DFT results

* V4MoSi3C8 in No. 156: PET-OMat-S (machine-learned potential) V/N 11.3 Å³/atom
* HfCoSi in No. 62: MACE-MPA-0 (machine-learned potential) V/N 14.5 Å³/atom
* Nb2Rh2GaBi in No. 122: GGA-PBEsol V/N 18.8 Å³/atom
* Ag12CuAu in No. 65, uniaxial [100] strain of +1%: r²SCAN V/N 17.0 Å³/atom
* LaCrB4 in No. 65: GGA-PBEsol V/N 10.6 Å³/atom
* Ba2NiLi3Si2 in No. 156: SG4 V/N 21.7 Å³/atom
* Cu3Sn in No. 194, -2.4% biaxial strain parallel to (11-20): GGA-PBEsol V/N 13.7 Å³/atom; vs experiment: unstrained Cu3Sn (Cmcm): volume 14.28 Å³/atom (293 K, diffraction)
* CuZnInSe3 in No. 8: GGA-PBEsol V/N 23.5 Å³/atom
* C6H16B2Cl4N2 in P-1, +4.5% biaxial strain in the (001) plane: HSE06+D3 V/N 10.6 Å³/atom
* PbSn2Mg2Te5 in No. 107, uniaxial [110] strain of +1%: GGA-PBEsol V/N 30.0 Å³/atom
* Sr2B2SiO7 in P-421m: SevenNet-0 (machine-learned potential) V/N 11.5 Å³/atom
* Ti8FeCo3In4 in No. 1, pressure: 12 GPa: GGA-PBEsol V/N 14.9 Å³/atom